Formula  Space group  System  Theory  Calculated band gap [eV]  experiment
ordered Mg0.25Zn0.75O  P3m1, #156  ε = -3% along [0001], all other strain components zero  HSE06@PBE  3.00  Mg0.25Zn0.75O (alloy, P63mc): band gap 3.83 eV (film, optical absorption)
InGa4N5  Imm2  -  HSE06@PBE  1.94  In0.20Ga0.80N (alloy, P63mc): band gap 2.4 eV (film, 298 K, n-type, corrected for Fermi energy using interpolated electron mass, resonant Raman scattering)
α-CaF2  -  under 2.5 GPa pressure  GW (G0W0@PBE)  10.92  CaF2 (Fm-3m) at ambient pressure: band gap 12.6 eV
AgCuCr2O4  C2/m  +4.5% shear strain between [100] and [010]  GGA-PBEsol  0.63  -